{"compound": "NbF5", "space_group": "C2/m", "method": "MS2", "theoretical bandgap energy [eV]": 5.30}
{"compound": "CsLaP4O12", "space_group": "P21", "method": "optB86b-vdW", "mean atomic volume [Å³/atom]": 16.4, "experiment": "volume 16.23 Å³/atom (293 K, diffraction)"}
{"compound": "Ga2Y", "space_group": "P6/mmm", "method": "HSEsol", "lattice constant a [Å]": 4.154, "lattice parameter c [Å]": 4.086, "experiment": "a = 4.217, c = 4.111 Å (AlB2 type)"}
{"compound": "gamma'-MoC", "space_group": "P63/mmc", "method": "HSEsol", "C33 [GPa]": 537, "C44 [GPa]": 155, "C66 [GPa]": 208}
{"compound": "CdP4", "space_group": "P21/c", "method": "HSE06+D3", "lattice constant a [Å]": 5.198, "cell length b [Å]": 5.079, "lattice parameter c [Å]": 7.542, "∠(a, c) [degrees]": 99.18, "experiment": "a = 5.27, b = 5.19, c = 7.66 Å (X-ray diffraction, on the paper's own axes)"}
{"compound": "Ca10Ge16B6O51", "space_group": "Pba2", "method": "optB88-vdW", "mean atomic volume [Å³/atom]": 11.5}
{"compound": "Ni2Si", "space_group": "Pnma", "method": "BEEF-vdW", "ΔEf [eV/atom]": -0.52, "experiment": "formation enthalpy -139 kJ/mol, or -0.481 eV/atom"}
{"compound": "TiAg2Cs2S4", "space_group": "P42/mcm", "method": "PBEsol", "mean atomic volume [Å³/atom]": 26.6, "experiment": "volume 27.35 Å³/atom (153 K, diffraction)"}
{"compound": "Nb2Tl4S11", "space_group": "P-1", "method": "r²SCAN-L", "theoretical bandgap energy [eV]": 1.34}
{"compound": "chalcopyrite MgSiP2", "method": "PBE0", "lattice constant a [Å]": 5.715, "lattice parameter c [Å]": 10.173, "experiment": "a = 5.718 Å (chalcopyrite, 298 K)"}
{"compound": "B1 YbTe", "method": "PBE+D3", "C33 [GPa]": 124, "C44 [GPa]": 19.5, "C66 [GPa]": 19.5}
{"compound": "huebnerite WMnO4", "method": "revTPSS", "G (polycrystalline average) [GPa]": 56.9, "polycrystalline elastic modulus E [GPa]": 149, "effective isotropic Poisson ratio": 0.311, "C11 [GPa]": 190, "C12 [GPa]": 89.2, "C13 [GPa]": 102}
{"compound": "ScCu2", "space_group": "I4/mmm", "method": "PBE", "ΔEf [eV/atom]": -0.27}
{"compound": "MnSiO3", "space_group": "P21/c", "method": "MS2", "theoretical bandgap energy [eV]": 2.20}
{"compound": "gahnite (Al2ZnO4)", "method": "PBE", "static dielectric constant": 9.5, "experiment": "static permittivity 8.5 (microwave dielectric measurement)"}
{"compound": "C15 Al2Ca", "space_group": "Fd-3m", "method": "optB86b-vdW", "ΔEf [eV/atom]": -0.38, "experiment": "formation enthalpy -100 kJ/mol"}